Computed values

Calculations on ScPdCoIn (F-43m, cubic) with DFT-HSE06 yield a magnetization M of 0.34 Bohr magnetons per atom.
Calculations on ZrCoNiGa (Imm2) with DFT-PBEsol yield a magnetization M of 0.07 Bohr magnetons per atom.
With N12-SX, we obtain for NbMoSeTe3 (P3m1) (-1.5% biaxial strain in the (0001) plane) a magnetization M of 0.08 Bohr magnetons per atom.
With mBEEF, we obtain for FeIn<sub>3</sub> (P4<sub>2</sub>/mnm, tetragonal) (on the lattice of RuIn3) a magnetization M of 0.51 Bohr magnetons per atom.
Calculations on Cu2MnZrS4 (Fmm2) with DD-PBE0 yield a magnetization M of 0.00 Bohr magnetons per atom.
With DFT-PBEsol, we obtain for dimanganese nitride (Pnnm, orthorhombic) a magnetization M of 1.16 Bohr magnetons per atom.
Calculations on Ca<sub>2</sub>VO<sub>3</sub> (Immm, orthorhombic) (-1.6% uniaxial strain along [010]) with vdW-DF-cx yield a magnetization M of 0.00 Bohr magnetons per atom.
Calculations on titanium arsenide (P-6m2, hexagonal) (-1% biaxial strain in the (0001) plane) with DFT-HSE06 yield a magnetization M of 0.46 Bohr magnetons per atom.
Experiment gives unstrained CrCl3 (rhombohedral low-temperature phase, R-3) a saturation moment per atom of 0.75 μB (in a saturating field, 2 K, magnetization). With DFT-HSE06, we obtain for CrCl3 (R-3c) (on the lattice of MoCl3) a magnetization M of 0.00 Bohr magnetons per atom.
Calculations on Fe<sub>2</sub>Co (Cmmm, orthorhombic) with WC yield a magnetization M of 2.30 Bohr magnetons per atom.
With rVV10, we obtain for MoVS<sub>2</sub>Se<sub>2</sub> (P3m1, trigonal) (at 4 GPa) a magnetization M of 0.13 Bohr magnetons per atom.
With PBEsol+SOC, we obtain for Mg<sub>2</sub>TiAl (F222, orthorhombic) a magnetization M of 0.19 Bohr magnetons per atom.
With DFT-PBEsol, we obtain for BaNiZnCl<sub>6</sub> (P312, trigonal) a magnetization M of 0.22 Bohr magnetons per atom.
Measurements on ZnMnF6 (R-3) find a saturation moment per atom of 0.359 μB (LiSbF6 type, 4.2 K, magnetization vs 1/H). Calculations on ZnMnF<sub>6</sub> (R-3, rhombohedral) with DFT-r2SCAN yield a magnetization M of 0.38 Bohr magnetons per atom.
With DFT-PBEsol, we obtain for Ba<sub>2</sub>MoCuN (P4/mmm, tetragonal) a magnetization M of 0.29 Bohr magnetons per atom.
Calculations on BaRhCoSb<sub>2</sub> (I-4m2, tetragonal) with DFT-r2SCAN yield a magnetization M of 0.35 Bohr magnetons per atom.
With AM05, we obtain for MnCo<sub>2</sub>Pd (P4mm, tetragonal) (at 3 GPa) a magnetization M of 1.81 Bohr magnetons per atom.
Calculations on AlB2-type chromium diboride (+1.5% biaxial strain in the (11-20) plane) with DFT (LDA) yield a magnetization M of 0.33 Bohr magnetons per atom.
With WC, we obtain for Mn5Ga (Cmmm) a magnetization M of 0.56 Bohr magnetons per atom.
Calculations on PdMn7 (Fm-3m) with DFT-r2SCAN (remark: doubtful: the cells may be in different spin or electronic states, so their differences needn't come from the stated change) yield a magnetization M of 3.45 Bohr magnetons per atom.
With r2SCAN+rVV10, we obtain for MnNi<sub>5</sub> (Cmmm, orthorhombic) (+3.38% shear strain between [100] and [010]) a magnetization M of 1.17 Bohr magnetons per atom.
Calculations on YNi (Pm-3m, cubic) (on the lattice of YPt) with r2SCAN+rVV10 yield a magnetization M of 0.00 Bohr magnetons per atom.
With DFT-r2SCAN, we obtain for Ba2ScFeO6 (Fm-3m) (remark: not the ground state) a magnetization M of 0.30 Bohr magnetons per atom.
Calculations on PdNi<sub>2</sub>Al (P4/mmm, tetragonal) (-1.5% uniaxial strain along [001]) with HISS (remark: doubtful: it relaxed to a cell whose proportions differ from the given one's by over 8%) yield a magnetization M of 0.29 Bohr magnetons per atom.
With DFT-r2SCAN, we obtain for Co<sub>5</sub>Ge (Amm2, orthorhombic) a magnetization M of 1.43 Bohr magnetons per atom.
Calculations on TiCrSe2 (P-31m) with DFT-PBEsol (remark: doubtful) yield a magnetization M of 0.56 Bohr magnetons per atom.
Calculations on VCl2 (C2/m) (+1.5% shear strain between [010] and [001]) with r2SCAN+D3(BJ) yield a magnetization M of 0.00 Bohr magnetons per atom.
Calculations on Hf<sub>2</sub>ScMn<sub>3</sub>Ge<sub>3</sub> (Amm2, orthorhombic) with optB88-vdW yield a magnetization M of 0.77 Bohr magnetons per atom.
With MGGAC, we obtain for CaCoS2O8 (C2/m) a magnetization M of 0.25 Bohr magnetons per atom.
With DFT-r2SCAN, we obtain for CdPdNiIn (F-43m) (on the lattice of MgPdNiIn) a magnetization M of 0.00 Bohr magnetons per atom.
Calculations on VPd<sub>3</sub> (Pm-3m, cubic) (+0.8% biaxial strain in the (111) plane) with DFT-HSE06 (remark: not the ground state; doubtful) yield a magnetization M of 0.46 Bohr magnetons per atom.
With PBEsol+SOC, we obtain for FeAu<sub>7</sub> (Fm-3m, cubic) (remark: not the ground state) a magnetization M of 0.39 Bohr magnetons per atom.